Computed values

Measurements on SiO2 (P3221) find a C33 of 107.2 GPa (α-quartz, 298 K, constant electric field), a C44 of 58.2 GPa (α quartz, single crystal), a Poisson's ratio of 0.078 (α-quartz, 298 K, isotropic aggregate average from single-crystal elastic constants), a longitudinal speed of sound of 6.048 km/s (295 K, Voigt-Reuss-Hill average of measured elastic constants), a transverse speed of sound of 4.09 km/s (295 K, Voigt-Reuss-Hill average of measured elastic constants) and a Debye temperature of 570 K (α-quartz, 298 K, from elastic constants). Within PBE+D3(BJ), quartz (silica) (space group P3₂21) is found to have a single-crystal elastic constant C33 of 125.3 GPa, a single-crystal elastic constant C44 of 58.85 GPa, a νH of 0.160, a longitudinal wave velocity of the polycrystalline aggregate of 6.294 km s⁻¹, an aggregate shear-wave velocity VS of 4.003 km s⁻¹ and an elastic Debye temperature θD of 570.0 K.
Mo₃Se₈V (space group Pmm2) (shear strain of +4.5% between the [001] and [010] directions) was studied in r2SCAN+D3(BJ), where its mean distance to the closest neighbouring atom equals 2.504 angstrom, its smallest first-neighbour distance of selenium equals 2.468 angstrom and its maximum distance from Se to its first-shell neighbors equals 2.531 angstrom.
MoO₉W₂ (space group Cmmm) (+2% strain along [010], no Poisson relaxation) was studied in GGA-PBE (remark: doubtful: the gap is so narrow that the bands may be crossed or inverted), where its theoretical band-gap energy equals 0.12 eV.
Within r²SCAN, NiCuAl2 (space group P4/mmm) is found to have a lowest zone-center optical phonon frequency (negative if imaginary) of 156.8 cm-1.
In experiments on Nb (Im-3m), the bulk modulus is 170.2 GPa (bcc). Within GGA-PBEsol, Nb (niobium) (space group Im3̄m) is found to have a bulk modulus of 180 GPa.
C₅GeSi₆ (space group Cm) (under 4 GPa pressure) was studied in GGA-PBE, where its maximum distance from Ge to its first-shell neighbors equals 2.244 angstrom and its volumetric change equals -2.260 %.
HfN₃Ti₂ (space group C2/m) (biaxial ε∥ = -3%, (001) plane) was studied in GGA-PBEsol, where its cell volume per atom equals 9.7 Å^3/atom.
Sn2LaTaO6 (space group Pmm2) was studied in GGA-PBEsol, where its theoretical minimum direct band gap equals 1.253 eV.
CoGe₂Pd₃Si₂ (space group Pm) (under 9 GPa pressure) was studied in LDA (VWN), where its density of states within about 0.2 eV of the Fermi energy equals 0.286 states/eV per atom.
AsCd₄O₄Y (space group P4/mmm) was studied in GGA-PBE, where its bulk modulus equals 82 GPa.
Within GGA-PBE, a nanosheet of BrIn₂P is found to have an IP of 5.64 eV.
Within SevenNet-l3i5 (machine-learned potential), AlGaO₄Zn (space group Imma) (biaxial ε∥ = -1.2%, (001) plane) is found to have a cell volume per atom of 10.2 Å^3/atom.
ZrSSe (space group P3m1) was studied in PBE+D3(BJ), where its theoretical minimum direct band gap equals 1.155 eV.
Within SCAN, MoNbW₂ (space group C2/m) (C2/m-type order, 44% pairs of dissimilar atoms) is found to have a density of states within about 0.4 eV of the Fermi energy of 0.410 states/eV per atom.
CdSnO2 (space group P4mm) (at 1 GPa) was studied in PBE+D3(BJ), where its volumetric change equals -3.068 %.
Within MS2, Suzuki-type Li6MgCl8 (space group Fm-3m) is found to have a cell volume per atom of 17.7 Å^3/atom.
AlGa₅N₅P (space group P3m1) (under 16 GPa pressure) was studied in DFT-LDA, where its density of states within about 0.4 eV of the Fermi energy equals 0.063 states/eV per atom.
Within GGA-PBEsol, HfZrO4 (space group P-4m2) (+3% uniaxial strain along [110]) (remark: without LO-TO splitting) is found to have a highest phonon wavenumber at q = 0 (without LO–TO splitting) of 643 cm-1.
B₄PSb₃ (space group P4̄3m) was studied in MACE-MPA-0 (machine-learned potential) (remark: without LO-TO splitting), where its highest phonon wavenumber at q = 0 (without LO–TO splitting) equals 480 cm-1.
Within r²SCAN, a nanosheet of C (carbon) (under an in-plane biaxial strain of +0.8%) is found to have a lowest zone-center optical phonon frequency (negative if imaginary) of 887.1 cm-1.
Experimentally, MnSnO3 (R-3) has a volume of 12.02 Å³/atom (diffraction). ilmenite-type manganese metastannate was studied in r²SCAN, where its cell volume per atom equals 12.1 Å^3/atom.
N₅Nb₂Ta₂Ti (space group R3m) was studied in PET-OMat-S (machine-learned potential), where its modulus of rigidity (Hill average) equals 83.71 GPa, its E_VRH equals 228.0 GPa, its single-crystal elastic constant C11 equals 382.3 GPa, its single-crystal elastic constant C12 equals 164.5 GPa, its single-crystal elastic constant C13 equals 265.8 GPa and its single-crystal elastic constant C33 equals 336.0 GPa.
Within RPBE, InFeO3 (space group R-3c) is found to have a net magnetization of 0.54 Bohr magnetons per atom.
Within GGA-PBE, Co₃Ge₂SiTi₃ (space group P6̄) ((101̄0) plane strained biaxially by +3%, remaining dimensions unchanged) is found to have a mean distance to the closest neighbouring atom of 2.463 angstrom, a smallest first-neighbour distance of germanium of 2.411 angstrom and a maximum distance from Ge to its first-shell neighbors of 2.743 angstrom.